Simulation summary

Co2Ni2AgAl5 (space group P2/m, no. 10) by DFT (r2SCAN) → average volume per atom 12.4 Å3/atom
Fe2Ni3Cu (space group P4/mmm) by OFR2 → density of states N(E) averaged over approximately EF ± 0.2 eV 0.673 states/eV per atom, near-EF spin polarization -47.79 %, maximum local spin moment 2.637 μB
MgPd3 (space group P63/mmc) by PET-OMat-S (machine-learned potential) → G_VRH 28.44 GPa, Hill-averaged Young's modulus 79.40 GPa, elastic stiffness constant C11 165.3 GPa, elastic stiffness constant C12 127.1 GPa, elastic stiffness constant C13 86.98 GPa, elastic stiffness constant C33 213.8 GPa
AgAl2S4 (space group P-42m, no. 111) by DFT (LDA) → compression modulus 50 GPa
C4H5Cl3O3 (space group P-1), at 6 GPa by rVV10 → orientationally averaged effective hole mass (harmonic average) 2.905 m0
C14H8S2 (space group P21/c), at 4 GPa by r2SCAN+D3(BJ) → orientationally averaged effective hole mass (harmonic average) 1.541 m0
VSb2S6 (space group R3) by HSE06+D3(BJ) → calculated band gap Eg 0.00 eV
Al5PtPd2 (space group I4/mmm, no. 139), on the lattice of Al5PtNi2 by optPBE-vdW → density of states N(E) averaged over approximately EF ± 0.2 eV 0.204 states/eV per atom
In3Ga2NSb4 (space group Imm2, no. 44) by PET-MAD-S 1.6 (machine-learned potential) → E_f 0.00 eV/atom
NaLiV2S4 (space group P-3m1, no. 164) by DFT-PBEsol → orientationally averaged effective hole mass (harmonic average) 1.064 m0, G_VRH 58.53 GPa, Hill-averaged Young's modulus 142.9 GPa, elastic stiffness constant C11 181.1 GPa, elastic stiffness constant C12 49.91 GPa
Cs2MnBr4 (space group I4/mmm) by r2SCAN+rVV10 (remark: not the ground state) → CBM effective mass 1.15 m0
In2BiSe (space group Fd-3m, no. 227) by PET-OMat-S (machine-learned potential) → compression modulus 42 GPa
cubic K2TeBr6, -3% uniaxial strain along [001], other dimensions held by rSCAN → calculated band gap Eg 2.07 eV; vs expt.: unstrained K2TeBr6 (P21/c): optical gap 2.17 eV (optical)
YbNi2Ge2 (space group I4/mmm), +3% uniaxial strain along [001] by DFT-PBEsol (remark: doubtful: two programs disagree under PBEsol) → density of states N(E) averaged over approximately EF ± 0.2 eV 0.650 states/eV per atom, strain energy 4.542 meV atom⁻¹
Co2NiPd (space group P4/nmm, no. 129) by hybrid DFT (HSE06) → calculated band gap Eg 0.00 eV
CrS2, isolated sheet by DFT-PBEsol (remark: not the ground state) → mean nearest-neighbor separation 2.318 Å, separation of the outermost nuclei along the surface normal 2.737 Å, unit-cell edge length a 3.239 Å, avg. NN distance at the S site (3 neighbors) 2.318 Å
Mg7S5Se2 (space group R-3m), -2.4% biaxial strain in the (0001) plane, other dimensions held by hybrid DFT (HSE06) → calculated smallest valence-to-conduction band gap at the same k-point 3.929 eV, strain energy 13.26 meV atom⁻¹, average in-plane normal stress (+ tensile, − compressive) -5.070 GPa
Cs3NbO4 (space group Imm2, no. 44), +1.5% biaxial strain in the (001) plane by DFT (r2SCAN) → strain energy 1.289 meV atom⁻¹, average in-plane normal stress (+ tensile, − compressive) 0.632 GPa
LiPbCoH6 (space group P3m1, no. 156) by optB86b-vdW → CBM effective mass 1.15 m0
Li5AgS4 (space group C2/m, no. 12) by SevenNet-l3i5 (machine-learned potential) → average volume per atom 19.6 Å3/atom
Mg3Hg2Te5 (space group I-4m2, no. 119) by DFT (r2SCAN) → E_f -0.70 eV/atom
Nd2Co2Al (space group Immm, no. 71), at 5 GPa by PBEsol+DMFT → largest paramagnetic-state d-shell local moment at long times 0.152 μB, instantaneous d-shell moment (maximum over sites) 1.413 μB, quasiparticle mass enhancement 1.244
Co3Ni4 (space group R3, no. 146) by WC → calculated band gap Eg 0.00 eV
Na2Se5 (space group C2/m), +2.25% shear strain between [001] and [010] by DFT-PBEsol (remark: doubtful: the gap is so narrow that the bands may be crossed or inverted) → calculated smallest valence-to-conduction band gap at the same k-point 0.490 eV
CaY2O4 (space group Fd-3m, no. 227) by DFT-PBEsol → G_VRH 48.61 GPa, Hill-averaged Young's modulus 128.5 GPa, elastic stiffness constant C11 165.9 GPa, elastic stiffness constant C12 97.05 GPa, elastic stiffness constant C44 61.25 GPa
TlOBr (space group Pmmn, no. 59) by r2SCAN+D3(BJ) → calculated density 7.207 g cm⁻³, mean nearest-neighbor separation 2.393 Å, unit-cell edge length a 3.787 Å, cell parameter along the b axis 4.179 Å, c 8.745 Å, avg. NN distance at the Br site (2 neighbors) 2.744 Å
C5H13N3O3 (space group P-1, no. 2), -1% biaxial strain in the (001) plane by HSE06+D3(BJ) → calculated smallest valence-to-conduction band gap at the same k-point 5.809 eV, strain energy 0.257 meV atom⁻¹, average in-plane normal stress (+ tensile, − compressive) -0.411 GPa
NiCN2 (space group P63/mmc, no. 194) by DFT (r2SCAN) (remark: not the ground state; doubtful) → average volume per atom 9.2 Å3/atom; vs expt.: volume 9.98 Å³/atom (293 K, diffraction)
In4AlP4Sb (space group Imm2), at 4 GPa by MGGAC → onset of the high-absorption region (α ≥ 10/μm) 3.155 eV, optical reflectivity at a wavelength of 589 nm 26.96 %, refractive index at 589 nm 3.158, k (193 nm) 2.625
SrTa2O6 (space group C2/m) by GLLB-SC → calculated smallest valence-to-conduction band gap at the same k-point 6.796 eV; vs expt.: SrTa2O6 (orthorhombic, Pnma): band gap 4.4 eV
SrSbAsO6 (space group P-31c, no. 163) by DFT-PBEsol → E_f -1.94 eV/atom
MgPt4PdSb (space group P4/mmm, no. 123) by SCAN (remark: doubtful: it includes the strain energy of another functional's geometry) → E_f -0.59 eV/atom